DFT results

## CdZn3S3Se (Cm), -0.8% biaxial strain in the (001) plane
PBE0@PBE results
calculated band gap: 3.20 eV

## Mo2TiNbN4 (Pmmm, orthorhombic)
LAK results
density of states within about 0.2 eV of the Fermi level: 0.553 states/eV per atom

## NbRe (Cmmm, orthorhombic)
PBE results
density of states within about 0.2 eV of the Fermi level: 0.584 states/eV per atom
mean Fermi velocity: 6.884 10⁵ m/s

## HfTaSi3Ge (Cm, monoclinic)
PET-OMat-S (machine-learned potential) results
bulk modulus: 136 GPa

## CrMoO6, 2D sheet, under an in-plane biaxial strain of +1%
LDA+U results
hole mass (harmonic mean over directions): 1.131 m_e
energy relative to the unstrained cell: 0.979 meV/atom
mean in-plane stress, positive in tension: 1.272 N/m

## Suzuki-type Li6MgCl8
PBEsol results
lattice constant a: 10.17 Å
density: 2.207 g/cm³
mean distance to the nearest neighbour: 2.512 Å

## MgCdPI (P3m1), +1% biaxial strain in the (0001) plane
PBEsol+D3(BJ) results
remark: without LO-TO splitting
highest zone-center phonon: 403 cm⁻¹

## In4GaP5 (Imm2, orthorhombic), [001] axis strained uniaxially by -1.5%
PBEsol results
hole mass (harmonic mean over directions): 0.140 m_e
energy relative to the unstrained cell: 1.079 meV/atom
uniaxial stress, positive in tension: -0.911 GPa

## HfTiTaN3 (P-3m1, trigonal), ε_biax = +1.5% in the (0001) plane
LDA results
remark: doubtful
energy relative to the unstrained cell: 6.918 meV/atom

## B2Al4PAs5 (Cm, monoclinic)
PBEsol results
formation energy: -0.16 eV per atom

## Ni2GeSi (P21, monoclinic), ε_biax = -1.2% in the (001) plane
PBEsol results
lattice constant a: 4.531 Å
lattice constant b: 4.471 Å
lattice constant c: 4.688 Å
density: 7.629 g/cm³
mean distance to the nearest neighbour: 2.352 Å
shortest distance from Si to its first shell of neighbours: 2.326 Å

## Ge4InBi3Te10 (Pm, monoclinic)
PBEsol results
remark: doubtful
formation energy: -0.11 eV per atom

## Y3Sc2InSb6 (P3m1, trigonal)
r2SCAN+SOC results
remark: doubtful: it includes the strain energy of another functional's geometry
formation energy: -1.03 eV per atom

## monoclinic AlNbO4 (C2/m)
PBEsol results
remark: doubtful
electron effective mass: 1.29 electron masses

## SnSi2 (I4/mmm, tetragonal)
PBE results
density of states at the Fermi level: 0.473 states/eV per atom
energy relative to the C2/m structure: 277.7 meV/atom

## InGa3S4 (P3m1)
HSE06@PBE results
calculated band gap: 2.07 eV

## Cu2NiAg (F-43m)
r2SCAN results
density of states within about 0.2 eV of the Fermi level: 0.427 states/eV per atom
mean Fermi velocity: 6.178 10⁵ m/s

## SnPtS4 (C2/m, monoclinic), ε_biax = +1% in the (100) plane
PBE+D3(BJ) results
electron effective mass: 0.40 electron masses

## MoNbCN (R3m, rhombohedral)
PBE results
volume: 10.9 Å³ per atom

## MgZn5O6 (P-4m2), +1.5% uniaxial strain along [100]
GLLB-SC results
calculated band gap: 2.61 eV

## ZrTa (P-3m1, trigonal)
r2SCAN results
formation energy: 0.28 eV per atom

## W2Mo3 (C2/m, monoclinic), [100] axis strained uniaxially by -1.5%
r2SCAN results
longest distance from W to its first shell of neighbours: 2.750 Å
mean transverse strain: 0.431 %

## rock-salt sodium bromide
PBEsol results
calculated band gap: 3.94 eV
experiment: optical gap = 6.7 eV (lowest absorption peak)

## 15R-zinc sulfide, [11-20] axis strained uniaxially by -1.2%
Stillinger-Weber (force field) results
energy relative to the unstrained cell: 0.624 meV/atom
uniaxial stress, positive in tension: -0.867 GPa